Computed values

Task: estimate the r2SCAN+U result for perovskite sodium uranate(V).
Answer: largest spin moment within a sphere 0.92 μB, mean spin splitting in the top 1 eV of filled states 0.000 eV, mean spin splitting in the bottom 1 eV of empty states 0.010 eV and best other order less best altermagnet 1.8 meV per magnetic atom
Experiment gives it an ordered moment of 0.2 μB (for U, roughly, at a low temperature, by neutron diffraction, on a powder).

Task: estimate the r2SCAN meta-GGA result for Cr3Rh in Pm-3n, #223.
Answer: largest spin moment within a sphere 2.42 μB

Task: estimate the r2SCAN+rVV10 result for AgInUTe3 in Cmcm, #63.
Answer: largest spin moment within a sphere 2.28 μB, mean spin splitting in the top 1 eV of filled states 0.011 eV, mean spin splitting in the bottom 1 eV of empty states 0.010 eV, largest spin polarisation of a current 6 % and best other order less best altermagnet -0.5 meV per magnetic atom

Q: What does r2SCAN meta-GGA give for Ca4CrCo2C5 in C2/m?
A: The largest spin moment within a sphere is 2.53 μB.

Task: estimate the r2SCAN meta-GGA result for Cu2In2O5 in Pna21, #33.
Answer: largest spin moment within a sphere 0.65 μB, mean spin splitting in the top 1 eV of filled states 0.003 eV, mean spin splitting in the bottom 1 eV of empty states 0.005 eV and best other order less best altermagnet 0.9 meV per magnetic atom

Task: estimate the r2SCAN meta-GGA result for Mo2Ni3Si Laves phase.
Answer: largest spin moment within a sphere 0.43 μB

Task: estimate the r2SCAN+rVV10 result for FrCrP2S7 in C2, #5.
Answer: largest spin moment within a sphere 2.71 μB

Task: estimate the r2SCAN+rVV10 result for OsF6 in Pnma.
Answer: largest spin moment within a sphere 0.87 μB and best other order less best altermagnet -6.9 meV per magnetic atom

Task: estimate the r2SCAN+U result for K2PuTa2O7 in I4/mmm.
Answer: largest spin moment within a sphere 5.04 μB

Task: estimate the r2SCAN+U result for RaMn(CO3)F2 in P63/m, #176.
Answer: largest spin moment within a sphere 4.15 μB

Q: What does r2SCAN meta-GGA give for cubic perovskite BaOsO3?
A: The largest spin moment within a sphere is 0.85 μB.

Task: estimate the r2SCAN+U result for Ac2NiRhO6 in P21/c, #14.
Answer: largest spin moment within a sphere 1.65 μB and best other order less best altermagnet -15 meV per magnetic atom